Measurements on TlTaS3 (Pnma) find a = 9.228, b = 3.503, c = 14.209 Å (diffraction, on the paper's own axes). TlTaS3 (space group Pnma) was studied in AM05, where its a-axis length equals 9.275 Å, its unit-cell edge length b equals 3.471 Å and its c equals 14.386 Å. In experiments on InTiNi2 (Fm-3m), a = 6.098 Å (X-ray diffraction). Within DFT (PBEsol), Heusler InTiNi2 is found to have an a-axis length of 6.036 Å. Measurements on Ga5Y3O12 (Ia-3d) find a = 12.277 Å (cubic). Within MS2, Ga5Y3O12 garnet is found to have an a-axis length of 12.296 Å. SmNaP2S6 (space group #14) was studied in rev-vdW-DF2, where its a-axis length equals 11.584 Å, its unit-cell edge length b equals 7.309 Å, its c equals 11.032 Å and its lattice parameter β equals 111.57 deg.